DFT results

According to DFT-PBE, a 2D sheet of InI (-0.5% uniaxial strain in its plane, at right angles to a shortest lattice vector) (remark: without LO-TO splitting) has a highest phonon wavenumber at q = 0 (without LO–TO splitting) of 101 cm^-1.

According to MACE-MPA-0 (machine-learned potential), Ba10InAl10Pb (Pmm2) (remark: without LO-TO splitting) has a highest phonon wavenumber at q = 0 (without LO–TO splitting) of 266 cm^-1.

In experiments on unstrained BP (zinc blende, F-43m), the highest zone-centre phonon is 794 cm⁻¹ (300 K, Raman scattering). According to DFT-PBE, wurtzite BP (-2% biaxial strain in the (0001) plane) (remark: without LO-TO splitting) has a highest phonon wavenumber at q = 0 (without LO–TO splitting) of 835 cm^-1.

Experiment gives MgGeO3 (R-3) a highest zone-centre phonon of 719 cm⁻¹ (powder, 293 K, Raman spectroscopy). At the rigid-ion Morse (force field) level, orthorhombic perovskite MgGeO3 (remark: without LO-TO splitting) shows a highest phonon wavenumber at q = 0 (without LO–TO splitting) of 914 cm^-1.

According to PET-OMAD-S (machine-learned potential), AgO (P42/mmc) (+1.6% biaxial strain in the (001) plane, other dimensions held) (remark: without LO-TO splitting) has a highest phonon wavenumber at q = 0 (without LO–TO splitting) of 458 cm^-1.

According to MACE-MPA-0 (machine-learned potential), ScTaO4 (Pnc2) (remark: without LO-TO splitting) has a highest phonon wavenumber at q = 0 (without LO–TO splitting) of 825 cm^-1.

At the MACE-MPA-0 (machine-learned potential) level, InGaNAs (Pmm2) (remark: doubtful: it relaxed to a cell whose proportions differ from the given one's by over 8%; without LO-TO splitting) shows a highest phonon wavenumber at q = 0 (without LO–TO splitting) of 419 cm^-1.

According to PET-MAD-S 1.6 (machine-learned potential), Cu2AuAl (F-43m) (on the lattice of Cu2AuSn) (remark: without LO-TO splitting) has a highest phonon wavenumber at q = 0 (without LO–TO splitting) of 167 cm^-1.

At the PET-MAD-S 1.6 (machine-learned potential) level, fluorite-type NiSi2 (+3% uniaxial strain along [001], other dimensions held) (remark: without LO-TO splitting) shows a highest phonon wavenumber at q = 0 (without LO–TO splitting) of 323 cm^-1.

According to GFN1-xTB (tight binding), Ga3AlAs4 (P-4m2) (remark: without LO-TO splitting) has a highest phonon wavenumber at q = 0 (without LO–TO splitting) of 337 cm^-1.

According to DFT-PBEsol, TaVCN (P3m1) (remark: without LO-TO splitting) has a highest phonon wavenumber at q = 0 (without LO–TO splitting) of 713 cm^-1.

According to LCBOP (force field), a sheet of C (-1% uniaxial strain in its plane, at right angles to a shortest lattice vector) (remark: without LO-TO splitting) has a highest phonon wavenumber at q = 0 (without LO–TO splitting) of 1588 cm^-1.

At the PET-OMAD-S+D3(BJ) (machine-learned potential) level, CaSc2Si2 (P4mm) (remark: without LO-TO splitting) shows a highest phonon wavenumber at q = 0 (without LO–TO splitting) of 399 cm^-1.

When InNbO4 (P2/c) is measured, the highest zone-centre phonon is 817 cm⁻¹ (powder, Raman spectroscopy). At the DFT-PBEsol level, wolframite InNbO4 (remark: without LO-TO splitting) shows a highest phonon wavenumber at q = 0 (without LO–TO splitting) of 791 cm^-1.

At the Stillinger-Weber (force field) level, Zn2SeS (P-4m2) (remark: without LO-TO splitting) shows a highest phonon wavenumber at q = 0 (without LO–TO splitting) of 441 cm^-1.

According to DFT-PBE, ScBi2AlO6 (P-6m2) (remark: without LO-TO splitting) has a highest phonon wavenumber at q = 0 (without LO–TO splitting) of 770 cm^-1.